First-principles data

formula  space group  case  functional  remark  atomic volume [Å³/atom]  experimental value
Co3PbN  Pm-3m  -  revPBE  doubtful  12  -
face-centered cubic Al  -  biaxial ε∥ = -1.2%, (110) plane  PBE  -  16  unstrained Al (Fm-3m): volume = 16.60 Å³/atom (diffraction)
tetragonal TaSbO5  I4mm, #107  -  MACE-MPA-0 (machine-learned potential)  -  19  -
monoclinic Sr3Pt2S7  C2/m, #12  at a pressure of 1 GPa  PET-OMat-S (machine-learned potential)  -  22  -
tetragonal ordered Ge0.25Si0.75  P-4m2, #115  -  PET-OMAD-S (machine-learned potential)  -  21  -
monoclinic ordered Ge0.5Si0.5O2  Pc, #7  -  PBEsol  -  15  -
B2 RuTi  Pm-3m  -  PBEsol  -  14  volume = 14.42 Å³/atom (diffraction)
In2GaAs2Sb  Imm2  -  PET-OMat-S (machine-learned potential)  -  30  -
orthorhombic CsHoCoSe3  Cmcm, #63  -  PBE  -  30  -
CaPd2P2  I4/mmm  -  MACE-MPA-0 (machine-learned potential)  -  17  -
WS2  P63/mmc  -0.5% biaxial strain in the (0001) plane  GFN1-xTB (tight binding)  -  17  unstrained WS2 (P63/mmc): volume = 17.68 Å³/atom (diffraction)
InGaN2  P3m1  -  r2SCAN  -  14  -
tetragonal ordered BaZr0.5Ti0.5O3  P4/mmm, #123  -  rigid-ion Morse (force field)  -  14  -
tetragonal MgNb2O6  P42/mnm, #136  -  SevenNet-l3i5 (machine-learned potential)  -  12  MgNb2O6 (Pbcn): volume = 11.31 Å³/atom (diffraction)
rhombohedral ordered Na0.5K0.5NbO3  R3, #146  -  WC  -  13  -
monoclinic TaSi3C2Ge2  Pm, #6  at a pressure of 20 GPa  PET-OMAD-S (machine-learned potential)  -  12  -
GaAl4N5  R3m  -  PBEsol  -  11  -
SnSiC2  R3m  -  PET-MAD-S 1.6+D3(BJ) (machine-learned potential)  -  13  -
cuprite Cu2O  -  biaxial ε∥ = +2.4%, (001) plane  rigid-ion Morse (force field)  -  13  unstrained Cu2O (Pn-3m): volume = 12.96 Å³/atom (diffraction)
triclinic Cr3SnAs7  P-1, #2  -  PBE  -  22  -
rhombohedral ordered In0.5Sc0.25Al0.25N  R3m, #160  biaxial ε∥ = +0.5%, (0001) plane  PBEsol  -  11  -
tetragonal La2NiS4  I4/mmm, #139  -1% strain applied along the [001] axis  MACE-MPA-0 (machine-learned potential)  -  23  -
orthorhombic TiSiO4  Cmmm, #65  -  rigid-ion Morse (force field)  -  9  -
rhombohedral ordered KCl0.5I0.5  R-3m, #166  -  PBEsol  -  37  -